{"formula": "Cd2SnGeAs4", "sg": "Ama2", "xc": "AM05", "remark": "doubtful: it includes the strain energy of another functional's geometry", "formation energy [eV per atom]": 0.00}
{"formula": "indium nitride (InN)", "sg": "R3m", "measured": "InN (P63mc): volume = 15.39 Å³/atom (diffraction)", "xc": "MACE-MPA-0 (machine-learned potential)", "volume [Å³ per atom]": 16.2}
{"formula": "ordered Ga0.25Sc0.25In0.5N", "sg": "I-4m2", "xc": "HSE06", "theoretical band gap [eV]": 1.28}
{"formula": "SrCaFeGeO6", "sg": "P4_2/mmc", "xc": "r2SCAN", "volume [Å³ per atom]": 10.9}